Simulation summary

Within r²SCAN, KNa2GdBr6 (P21) is found to have a volume per atom of 31.7 Å³ per atom.
orthorhombic VWAsP (011) (Pmn2$_{1}$, no. 31) was studied in r²SCAN (remark: on the P side of (011), O next to V, H to P), where its DFT-r2SCAN energy of side-by-side H$_{2}$O dissociation products equals -1.39 eV.
Within r²SCAN+rVV10, orthorhombic MgZn$_{2}$S$_{3}$ (Cmc2$_{1}$, no. 36) is found to have a magnetic moment of 0.00 Bohr magnetons per atom.
cubic Ta$_{3}$Al$_{2}$C (P4$_{1}$32, no. 213) (pH: 7) was studied in a Pourbaix diagram (r²SCAN, with tabulated energies of ions and oxides), where its thermodynamic driving force for aqueous decomposition at pH 7 and a potential of 1.23 V equals 7.95 eV/atom, its dissolved plus gaseous atom fraction on an O- and H-free basis (pH = 7, E = 1.23 V) equals 17 % and its PBR based on oxygen-containing solid products (pH 7, 1.23 V) equals 1.8.
trigonal FeAs$_{2}$O$_{6}$ (P-31m, no. 162) was studied in HSE, where its volume per atom equals 10.1 Å³ per atom.
Within r²SCANh, monoclinic Zn$_{15}$SnSi$_{16}$As$_{16}$P$_{16}$ (C2, no. 5) (nonmagnetic calculation) is found to have an enthalpy of formation of -0.31 eV/atom.
Within r²SCAN, the (10-10) face of hexagonal Cu$_{3}$As (tricopper arsenide) (P6$_{3}$/mmc, no. 194) is found to have a specific surface energy of 0.73 J m-2.
tetragonal V$_{4}$S$_{9}$Br$_{4}$ (P4/nmm, no. 129) was studied in HSE, where its calculated band-gap energy equals 1.62 eV.
Within r²SCAN, against HSE06's band edges, an indium monovacancy (VIn) in orthorhombic InAlN$_{2}$ (Pna2$_{1}$, no. 33) is found to have a donor ionisation energy (E$_{C}$ − E$_{D}$) of 2.04 eV, a defect acceptor level above the valence band edge of 1.69 eV and a deepest defect energy level (above the VBM or below the CBM, whichever is closer) of 1.09 eV.
cubic Co$_{7}$PtSi$_{16}$ (Fm-3m, no. 225) was studied in r²SCAN, where its volume per atom equals 12.9 Å³ per atom.
Within r²SCAN, trigonal LaGeSbO$_{6}$ (P312, no. 149) is found to have an ε(0) of 14.4.
monoclinic Mg$_{3}$In$_{2}$S$_{6}$ (C2/m, no. 12) was studied in r²SCAN, where its density equals 3.70 g/cm3, its E$_{compound}$ − E$_{competing}$ phases equals 68 meV per atom and its atomization energy per atom equals 3.72 eV/atom.
hexagonal CaCu$_{5}$ (P6/mmm, no. 191) was studied in r²SCAN, where its volume per atom equals 14.7 Å³ per atom.
Within r²SCAN, tetragonal GdPd$_{2}$O$_{4}$ (I4$_{1}$/a, no. 88) is found to have a density of 8.53 g/cm3, an E$_{compound}$ − E$_{competing}$ phases of -20 meV per atom, an atomization energy per atom of 5.13 eV/atom and a DOS(E$_{F}$) of 0.46 per eV per atom.
monoclinic SrNiZn (C2/m, no. 12) was studied in r²SCAN, where its shear modulus of elasticity equals 21 GPa and its Young's modulus equals 56 GPa.
Within r²SCAN, a single bismuth impurity atom in CuAl2-type dichromium boride is found to have a dissolution energy of bismuth of 5.34 eV, a heat of solution of bismuth at its solubility limit of 5.34 eV and a Bi impurity relaxation volume Ω$_{rel}$ of 13.5 Å3.
cubic Pd$_{7}$Cu (Fm-3m, no. 225) was studied in r²SCAN, where its calculated band-gap energy equals 0.00 eV.
Within r²SCAN+rVV10, SrBe3O4 (P-62c) is found to have a density of 3.67 g/cm3, an E$_{compound}$ − E$_{competing}$ phases of -6 meV per atom and an atomization energy per atom of 6.14 eV/atom.
Within r²SCAN, L21 Cu$_{2}$TiAl is found to have a shear modulus of elasticity of 67 GPa and a Young's modulus of 175 GPa.
rhombohedral La$_{2}$Ni$_{3}$Zn (R-3m, no. 166) was studied in revTPSS, where its magnetic moment equals 0.00 Bohr magnetons per atom.
The (100) face of cubic MgO$_{2}$ (magnesium peroxide) (Pa-3, no. 205) was studied in r²SCAN, where its specific surface energy equals 1.04 J m-2.
Within r²SCAN+rVV10, rock-salt LaSe (Fm-3m) is found to have an enthalpy of formation of -2.27 eV/atom. Experimentally, LaSe (Fm-3m) has a formation enthalpy of -398.5 kJ/mol (298 K).
rhombohedral SrPb$_{3}$S$_{4}$ (R-3m, no. 166) was studied in HSE, where its calculated smallest valence-to-conduction band separation at the same k-point equals 1.44 eV and its calculated E$_{g}$ (with SOC) equals 0.97 eV.
Within PBE0, monoclinic Ba$_{4}$CaMgSi$_{8}$B$_{4}$O$_{28}$ (Cm, no. 8) is found to have a magnetic moment of 0.00 Bohr magnetons per atom.